{"formula": "monoclinic hafnium(IV) oxide", "xc": "vdW-DF2", "length of lattice vector a [Å]": 5.238, "lattice parameter b [Å]": 5.263, "unit cell dimension c [Å]": 5.446, "lattice parameter β [deg]": 99.30, "experiment": "a = 5.116, b = 5.172, c = 5.295 Å (on the paper's own axes)"}
{"formula": "rubidium tetrachlorocuprate(II) (Rb2CuCl4)", "sg": "No. 64", "xc": "PBE0", "length of lattice vector a [Å]": 15.616, "lattice parameter b [Å]": 7.314, "unit cell dimension c [Å]": 7.314, "experiment": "a = 15.54 Å (295 K, neutron powder diffraction, on the paper's own axes)"}
{"formula": "dibarium titanate (Ba2TiO4)", "sg": "No. 14", "xc": "optB86b-vdW", "length of lattice vector a [Å]": 6.116, "lattice parameter b [Å]": 7.662, "unit cell dimension c [Å]": 11.825, "lattice parameter β [deg]": 117.47}
{"formula": "neodymium orthovanadate (NdVO4)", "sg": "No. 141", "xc": "revTPSS", "length of lattice vector a [Å]": 7.386, "unit cell dimension c [Å]": 6.430, "experiment": "a = 7.329, c = 6.436 Å (zircon)"}
{"formula": "BaPdI4O12", "sg": "No. 1", "xc": "r²SCAN", "length of lattice vector a [Å]": 5.835, "lattice parameter b [Å]": 7.374, "unit cell dimension c [Å]": 8.109, "lattice angle α [deg]": 105.35, "lattice parameter β [deg]": 94.36, "γ [deg]": 112.66}
{"formula": "YCd4O(BO3)3", "sg": "Cm", "xc": "GGA-PBEsol", "length of lattice vector a [Å]": 7.894, "lattice parameter b [Å]": 15.667, "unit cell dimension c [Å]": 3.482, "lattice parameter β [deg]": 99.89}
{"formula": "PrScO3", "sg": "Pnma", "xc": "HSE", "length of lattice vector a [Å]": 5.805, "lattice parameter b [Å]": 8.041, "unit cell dimension c [Å]": 5.606, "experiment": "a = 5.78, b = 8.025, c = 5.608 Å (diffraction, on the paper's own axes)"}
{"formula": "monoclinic neodymium dititanate", "sg": "No. 4", "xc": "r²SCAN+D4", "length of lattice vector a [Å]": 7.660, "lattice parameter b [Å]": 5.476, "unit cell dimension c [Å]": 13.061, "lattice parameter β [deg]": 98.51, "experiment": "a = 7.67, b = 5.46, c = 12.99 Å (on the paper's own axes)"}
{"formula": "ZrSiS", "sg": "P4/nmm", "xc": "B3LYP", "length of lattice vector a [Å]": 3.593, "unit cell dimension c [Å]": 8.169, "experiment": "a = 3.546, c = 8.055 Å (tetragonal layered)"}
{"formula": "jamesonite FePb4Sb6S14", "xc": "revPBE", "remark": "it relaxed far from the starting structure", "length of lattice vector a [Å]": 4.082, "lattice parameter b [Å]": 20.720, "unit cell dimension c [Å]": 16.687, "lattice parameter β [deg]": 92.50}
{"formula": "KYTe2O6", "sg": "No. 62", "xc": "rVV10", "length of lattice vector a [Å]": 13.540, "lattice parameter b [Å]": 6.095, "unit cell dimension c [Å]": 8.484, "experiment": "a = 13.563, b = 5.991, c = 8.56 Å (298 K, diffraction, on the paper's own axes)"}
{"formula": "rock-salt vanadium(III) nitride", "xc": "HSEsol", "length of lattice vector a [Å]": 4.144, "experiment": "a = 4.136 Å (powder X-ray diffraction)"}